Simulation summary

MACE-MPA-0+D3(BJ) (machine-learned potential) gives LaLuAl2O6 (space group No. 123) a lowest optical-branch frequency at the BZ center (negative for an imaginary mode) of -97.90 cm^-1. DFT (PBE) gives W2F5 (space group No. 15) (fixed Cr2F5 cell) (remark: doubtful: a missing or small moment may come from starting with too little spin, or none) a near-Fermi-level density of states (DOS, window half-width ≈ 0.4 eV) of 0.884 states/eV per atom. vdW-DF-C09 predicts that HfSn3O8 (space group No. 47) has an average electron effective mass of 0.24 m₀. PBE+D3(BJ) gives cubic CsPbBr3 (space group Pm-3m) (-3% uniaxial strain along [110]) an elastic strain energy of 1.986 meV atom⁻¹ and a σ_uniaxial (tensile > 0) of -0.504 GPa. Measurements on GaAlO3 (alloy, R-3c) find a band gap of 6.45 eV (film, XPS energy-loss onset). HSE06@PBE gives GaAlO3 (space group No. 155) (-1% (0001) biaxial strain) a calculated smallest direct gap of 6.126 eV. PBE+D3(BJ) gives NbMoS4 (space group No. 164) (+1.6% (0001) biaxial strain) (remark: doubtful: the average over energy may be far from the value at the Fermi level itself, and can even change the other way) a near-Fermi-level density of states (DOS, window half-width ≈ 0.4 eV) of 0.357 states/eV per atom. DFT (PBEsol) gives NbP (niobium monophosphide) (space group No. 109) (-2% (001) biaxial strain) a lowest optical-branch frequency at the BZ center (negative for an imaginary mode) of 186.8 cm^-1. WC gives a sheet of FePTe3 (remark: doubtful) an electron work function of 4.66 eV. revTPSS gives IrPt (space group No. 166) a volume of 14.5 Å³ per atom. MACE-MPA-0 (machine-learned potential) predicts that IrNiCu2 (space group No. 25) has an enthalpy of formation of 0.08 eV per atom. revPBE predicts that AgIn (space group No. 156) (+1.6% uniaxial strain parallel to [0001]) (remark: doubtful) has a near-Fermi-level density of states (DOS, window half-width ≈ 0.2 eV) of 0.330 states/eV per atom. DFT (PBEsol) predicts that Rb2Hf2O5 (space group No. 123) has a calculated smallest direct gap of 1.860 eV.